1. BaFe<sub>2</sub>PSb (I4mm, no. 107): MACE-MPA-0 (machine-learned potential) (remark: without LO-TO splitting) ω<sub>max</sub>(Γ) 357 1/cm
2. KPb<sub>2</sub>O<sub>6</sub>I (Fm-3m, no. 225): r2SCAN calculated VBM–CBM gap 2.6 eV
3. Cu (Fm-3m): MEAM (force field) arithmetic mean of the Voigt and Reuss shear moduli 51.51 GPa, aggregate Young's modulus Y (VRH) 137.9 GPa, elastic tensor component C<sub>11</sub> 176.4 GPa, elastic tensor component C<sub>12</sub> 125.2 GPa, elastic tensor component C<sub>44</sub> 82.07 GPa, ν<sub>H</sub> 0.339 [observed: shear modulus = 47 GPa (298 K), Young's modulus = 120 GPa (293 K, soft), C11 = 169 GPa (cubic, 298 K), C12 = 121 GPa (single crystal, 300 K), C44 = 75.6 GPa (single crystal, 300 K, ultrasonic pulse-echo), Poisson's ratio = 0.326]
4. CaSnO<sub>2</sub> (P4mm, no. 99): rev-vdW-DF2 average volume per atom 18 Å³ per atom
5. Mg2WGeO6 (R3): mBJ (remark: doubtful) electron effective mass m* 6.12 m0
6. Sc<sub>2</sub>Ga<sub>2</sub>AlN<sub>5</sub> (R3m, no. 160): rev-vdW-DF2 m<sub>h</sub>* (harmonic average over directions) 0.667 m0
7. ZnHfO3 (R3c): r2SCAN density 8.451 g cm⁻³, ⟨d<sub>NN</sub>⟩ 2.004 angstrom, unit-cell edge length a 5.274 angstrom, lattice constant c 14.29 angstrom, mean bond length between the Hf site and its 6 nearest neighbours 2.081 angstrom
8. Al<sub>3</sub>Sb<sub>2</sub>As (P3m1, no. 156): WC calculated VBM–CBM gap 0.4 eV
9. MnHgSe2 (Cm), +1% uniaxial strain along [001]: PBE largest atomic spin magnetic moment 4.108 μB, energy relative to the unstrained structure 0.336 meV atom⁻¹, tension-positive uniaxial stress 0.393 GPa
10. AlTaO<sub>4</sub> (P-4m2, no. 115), under 3 GPa: PBEsol unit-cell edge length a 3.374 angstrom, lattice constant c 5.069 angstrom, density 7.823 g cm⁻³, ⟨d<sub>NN</sub>⟩ 1.906 angstrom, distance from oxygen to the closest atom in its first coordination shell 1.905 angstrom, longest O bond length in the first coordination shell 1.908 angstrom [observed: AlTaO4 (alumotantite, Pbcn) at ambient pressure: density = 7.47 g/cm³]
11. rutile-type ZrO<sub>2</sub> (P4<sub>2</sub>/mnm, no. 136): PET-OMat-S (machine-learned potential) average volume per atom 13 Å³ per atom [observed: ZrO2 (P21/c): volume = 11.74 Å³/atom (diffraction)]
12. NbRe<sub>3</sub>S<sub>4</sub>Te<sub>4</sub> (R3m, no. 160): PET-MAD-S 1.6 (machine-learned potential) (remark: without LO-TO splitting) ω<sub>max</sub>(Γ) 387 1/cm